Simulation summary

Calculations on PtLi2 (P6/mmm) with r2SCAN yield an atomic volume of 13.3 Å³/atom. Experiment gives it a volume of 13.46 Å³/atom (diffraction).